Simulation summary

monoclinic SiO<sub>2</sub> [Cc, No. 9]; r²SCAN; formation enthalpy -3.0 eV/atom [expt.: formation enthalpy = -907.4 kJ/mol, or -3.135 eV/atom (298.15 K, assessed thermochemical data)]
NaAlMoO5 [C2/c]; GGA-PBE; mean atomic volume 13 Å3/atom
triclinic Li<sub>11</sub>Mn<sub>2</sub>O<sub>7</sub> [P1, No. 1]; GGA-PBE; magnetic moment per atom 0.0 μB/atom
monoclinic MgMo<sub>2</sub>O<sub>7</sub> [C2, No. 5]; HSE06; theoretical minimum vertical gap between the valence and conduction bands 5.75 eV; density 2.04 g cm⁻³; decomposition energy (negative if stable) 61 meV atom⁻¹
YP2 [Pnma]; r²SCAN; formation enthalpy -1.0 eV/atom
Si3O4Br2Cl2 [P1], no spin; r²SCAN; density 2.10 g cm⁻³; cohesive energy of the solid 4.95 eV/atom
Li2Nd [I4/mmm]; r2SCAN+rVV10; mean atomic volume 26 Å3/atom
KMnO2 [I-42d]; GGA-PBE; largest local moment 2.84 Bohr magnetons; μ<sub>0M</sub> 0.00 T; unsigned degree of spin polarisation at E<sub>F</sub> 0.0 %; energy by which FM order is favored over the best competing order -81 meV per magnetic atom
tetragonal Mn<sub>5</sub>Si<sub>2</sub>P [I4/mcm, No. 140]; r²SCAN; mean atomic volume 13 Å3/atom
hexagonal BaPd<sub>3</sub>Si<sub>2</sub> [P6/mmm, No. 191]; r²SCAN; magnetic moment per atom 0.0 μB/atom
NaBaP [P-62m]; G0W0 with the Wannier-Mott model (from r2SCAN) (remark: with the binding by the Wannier-Mott model); theoretical optical energy gap from BSE on top of G0W0 1.78 eV
monoclinic CoZrI<sub>5</sub>Br [C2/m, No. 12]; r2SCAN+U; mean atomic volume 43 Å3/atom
orthorhombic YSc<sub>2</sub>Si<sub>2</sub> [Pmc2<sub>1</sub>, No. 26]; r²SCAN; mean atomic volume 21 Å3/atom
Cs2PdI5Br [Fmm2]; r2SCAN+rVV10; magnetic moment per atom 0.0 μB/atom
FeSeI [Pmn21]; r2SCAN+rVV10; formation enthalpy -0.3 eV/atom
Eu(OH)2I [P21/m]; the Hubbard-I limit (on PBEsol, with multiplets scaled to measurement); lanthanide valence in the Hubbard-I approximation 3; CT energy (filled bands → 4f) 2.1 eV